Computed values

| Crystal | Space group | System | Method | Remark | Result | expt. |
|---|---|---|---|---|---|---|
| phenakite (beryllium orthosilicate) | - | - | PBE | of the electrons alone, at long wavelengths | refractive index 1.70; birefringence 0.0160 | refractive index = 1.66 (at 589.3 nm), size of the birefringence = 0.016 (phenakite, single crystal, at 589 nm) |
| PtS | P42/mmc | - | r²SCAN | - | lattice constant a 3.495 Å; lattice constant c 6.112 Å | a = 3.47, c = 6.12 Å (cooperite) |
| B2 rhodium aluminide | - | - | r2SCANh | - | volume 13 Å³/atom | - |
| Ti3O5(OH)2 (protonated trititanate) | C2/m | structure relaxed with r2SCAN+rVV10 | HISS | - | theoretical band gap 5.6 eV | Ti3O5(OH)2 (layered trititanate, C2/m): band gap = 3.65 eV (nanostructure, UV-vis diffuse reflectance) |
| β-cadmium tellurite | - | - | optB88-vdW | - | lattice constant a 7.478 Å; lattice constant b 14.585 Å; lattice constant c 11.147 Å | a = 7.458, b = 14.522, c = 11.046 Å (293 K, diffraction, on the paper's own axes) |
| sinoite (disilicon dinitride oxide) | - | - | HSE06 | - | elastic constant C33 338 GPa; elastic constant C44 143 GPa; elastic constant C66 79.8 GPa | - |
| rutile chromium(IV) oxide | - | - | r2SCAN+rVV10 | - | volume 9 Å³/atom | volume = 9.50 Å³/atom (diffraction) |
| AuCu3-type uranium trialuminide | - | - | rVV10 | - | lattice constant a 4.287 Å | a = 4.287 Å (cubic) |
| monoclinic copper monoxide | - | - | r2SCAN+D3 | in its own antiferromagnetic order | magnetic moment 0.0 μB/atom | - |
| jeppeite (potassium hexatitanate) | - | - | LDA | - | lattice constant a 15.327 Å; lattice constant b 3.743 Å; lattice constant c 9.022 Å; cell angle β 99.38 degrees | - |
| trigonal tellurium | P3121 | structure relaxed with r2SCAN+rVV10 | LC-ωPBE | - | theoretical band gap 4.6 eV | band gap = 0.33 eV |
| NiCr2O4 (nickel(II) chromite) | Fd-3m | - | HSE06+D3 | D3 may have made this false | theoretical least direct gap 3.55 eV | optical gap = 1.8 eV (spinel, ceramic, 298 K, direct-transition plot, UV-Vis absorption) |
| LaSbS2Br2 | P21/c | on the r2SCAN+rVV10 structure | G0W0 from HSE06 | - | theoretical band gap 3.6 eV | - |
| skutterudite rhodium triantimonide | - | - | r2SCAN0 | - | lattice constant a 9.220 Å | a = 9.229 Å (skutterudite, 298 K) |
| D023 hafnium trialuminide | I4/mmm | - | HSEsol | - | volume 17 Å³/atom | - |
| spinel cadmium thioindate | - | - | LDA | - | electronic permittivity 7.51 | electronic permittivity = 6.5 |
| LiLuF4 (lutetium lithium fluoride) | I41/a | - | vdW-DF2 | - | elastic constant C33 157 GPa; elastic constant C44 38.6 GPa; elastic constant C66 26.2 GPa | - |
| P-phase sodium metaniobate | Pbcm | - | BLYP | - | formation energy -2.7 eV/atom | formation enthalpy = -1315.9 kJ/mol (298 K) |
| ZnSb2O6 (zinc antimonate) | P42/mnm | - | revPBE | - | theoretical band gap 0.5 eV | band gap = 3.35 eV (powder, UV-vis diffuse reflectance) |
| C2 Ge1 Ti3 | P63/mmc | - | PBE+D3 | the same as without the splitting, since it is a metal in PBE+D3 | highest phonon at Γ with LO-TO splitting 683 cm⁻¹ | - |
| EuMg2Sb2 | P-3m1 | - | BLYP | - | formation energy -0.8 eV/atom | - |
| CdCl2-type nickelous chloride | R-3m | - | PBEsol | - | spin moment of Ni 1.43 μB | ordered moment = 2.11 μB (for Ni) |
| spinel MnFe2O4 | Fd-3m | - | r2SCAN+D3 | D3 may have made this false | elastic constant C33 228 GPa; elastic constant C44 81.2 GPa; elastic constant C66 81.2 GPa | - |
| α-uranium disilicide | - | - | PBE | - | formation energy -0.3 eV/atom | formation enthalpy = -131 kJ/mol, or -0.451 eV/atom (direct-reaction calorimetry) |